Lattice constant a: theory against experiment

tetragonal SrTiO3
- calculated, HSE06: 5.504 Å
- calculated, PBE: 5.558 Å
- calculated, PBEsol: 5.496 Å
- calculated, LDA: 5.435 Å
- calculated, r2SCAN: 5.528 Å
- lab: 5.51 Å (tetragonal, below 105 K)
- lab: 5.511 Å (diffraction)
- lab: 5.507 Å (50 K)

NdFeSi (P4/nmm)
- calculated, PBE: 4.068 Å
- lab: 4.057 Å (PbFCl type)

TaSnS2 (P63/mmc)
- calculated, PBE: 3.34 Å
- calculated, r2SCAN: 3.326 Å
- calculated, PBEsol: 3.286 Å
- lab: 3.28 Å (powder, X-ray diffraction)
- lab: 3.306 Å (powder X-ray diffraction)
- lab: 3.307 Å (neutron powder diffraction)

trigonal PtBi2 (P31m)
- calculated, r²SCAN+D3(BJ): 6.595 Å
- calculated, PBE: 6.685 Å
- calculated, PBEsol: 6.568 Å
- calculated, r2SCAN: 6.629 Å
- lab: 6.571 Å (trigonal layered, single crystal)